Formula; Space group; System; Method; Remark; Maximum zone-center phonon frequency (no LO-TO splitting) [cm-1]; expt.
BaGeSi₃O₉; P6̄c2; -; MACE-MPA-0 (machine-learned potential); without LO-TO splitting; 1063; -
PtCoPd; P3m1; -; SevenNet-0 (machine-learned potential); without LO-TO splitting; 232; -
anti-Ruddlesden-Popper Ca₄Sb₂O; I4/mmm; with the lattice vectors of Ca₄Bi₂O; GGA-PBEsol; without LO-TO splitting; 313; -
AgO; P4₂/mmc; +1.6% biaxial strain parallel to (001); GGA-PBE; without LO-TO splitting; 440; -
LiIn; P4/mmm; -; revPBE; without LO-TO splitting; 304; -
CoAg₂; P3̄m1; -; EAM (force field); "not the ground state; without LO-TO splitting"; 221; -
InGaO₃ II; -; -; DFT-LDA; without LO-TO splitting; 673; -
CaCu₂P₂; I4/mmm; -; GGA-PBEsol; without LO-TO splitting; 377; -
ZrHfN₂; P4/mmm; -; MACE-MPA-0 (machine-learned potential); without LO-TO splitting; 455; -
ZrPt₂Se₆; P3̄m1; -; GFN1-xTB (tight binding); "doubtful: it relaxed to a cell whose proportions differ from the given one's by over 8%; without LO-TO splitting"; 217; -
RbMg₂AsSe; I4̄m2; -; PET-OMAD-S+D3(BJ) (machine-learned potential); without LO-TO splitting; 328; -
rocksalt CsCl; -; +2% biaxial strain parallel to (001); GGA-PBEsol; without LO-TO splitting; 105; CsCl (Pm-3m): highest zone-centre phonon 101 cm⁻¹ (film, far-infrared transmission)
YAg; Pm3̄m; -; optB88-vdW; without LO-TO splitting; 118; -
Sc₃NbN₄; Pm3̄m; with the lattice vectors of HfSc₃N₄; r2SCAN meta-GGA; without LO-TO splitting; 524; -
In₄GaAlSb₆; P3m1; -; GGA-PBEsol; without LO-TO splitting; 304; -
BAlAsN; P3m1; -; GGA-PBEsol; without LO-TO splitting; 859; -
monoclinic YNbO₄; -; -; r2SCAN meta-GGA; without LO-TO splitting; 811; highest zone-centre phonon 832 cm⁻¹ (M fergusonite (monoclinic), Raman-active modes only, Raman spectroscopy)
Ga3Al3P5As; P3m1; -; GFN1-xTB (tight binding); without LO-TO splitting; 401; -
fluorite-type CoSi₂; -; ε_[111] = +3%, uniaxial; GGA-PBE; without LO-TO splitting; 327; -
GaAlP2; P-4m2; -1.5% uniaxial strain along [100]; GGA-PBE; without LO-TO splitting; 429; -
K₅AgSe₃; P6̄2m; -; GGA-PBEsol; without LO-TO splitting; 174; -
Al₃As₂Sb; I4̄m2; +1% biaxial strain parallel to (001); r2SCAN meta-GGA; without LO-TO splitting; 368; -
Pb₂HfTiO₆; Amm2; -; GGA-PBE; without LO-TO splitting; 772; -
Mg₂ZnO₃; P3̄m1; -1.5% strain along [0001], no Poisson relaxation; PBEsol+D3(BJ); without LO-TO splitting; 637; -